Calculations on Li2CdPb [Fm-3m] (on the lattice of Li2CdSb) with PBEsol (remark: without LO-TO splitting) yield a top optical phonon of 296 cm-1.
Calculations on rock-salt strontium telluride [Fm-3m, no. 225] (biaxial ε_∥ = -0.8%, (001) plane) with PBEsol yield a lowest optical phonon at the zone centre (negative if imaginary) of 118.9 cm⁻¹.
Calculations on HfVTi2O8 [Cmm2] (+1% biaxial strain in the (100) plane) with PBEsol yield a lattice constant a of 6.492 Å, a lattice constant b of 6.659 Å, a lattice constant c of 6.072 Å, a density of 5.734 g/cm³, a mean distance to the nearest neighbour of 1.924 Å and a shortest distance from Hf to its first shell of neighbours of 2.059 Å.
Calculations on hexagonal close-packed lanthanum with PET-OMat-S (machine-learned potential) yield a volume of 37.6 Å³/atom. When La (Fm-3m) is measured, the volume is 37.13 Å³/atom (diffraction).
Calculations on LiPS3 [C2/m, no. 12] with PBE yield an energy of formation of -0.58 eV/atom.
Calculations on TiNbCSi [R3m] with PET-MAD-S 1.6 (machine-learned potential) yield a volume of 13.5 Å³/atom.
Calculations on PbSnSbCl [R3m] (-1% biaxial strain in the (0001) plane) with PBEsol yield a strain normal to the (0001) plane of 1.492 %.
Calculations on Co3PtGeS2 [R-3m, no. 166] (cell parameters taken from PtCo3SnS2) with RPBE yield a density of states within about 0.2 eV of the Fermi level of 0.895 states/eV per atom, a spin polarisation near the Fermi level of -46.23 % and a largest spin moment on one atom of 0.983 μB.
Calculations on Sb3InO4Te2 [Amm2] (at 8 GPa) with PBEsol yield a density of states within about 0.2 eV of the Fermi level of 0.138 states/eV per atom.
With PBE, we obtain for Ni3Pd [Cmmm] (at 4 GPa) a longest distance from Ni to its first shell of neighbours of 3.106 Å and a change in volume of -2.134 %.
With PBE+D3(BJ), we obtain for MgSnO3 (magnesium metastannate) [P4mm, no. 99] a volume of 13.9 Å³/atom.
Calculations on SnPbO2 [P4/nmm, no. 129] with HSE06@PBE yield a calculated smallest direct gap of 2.577 eV.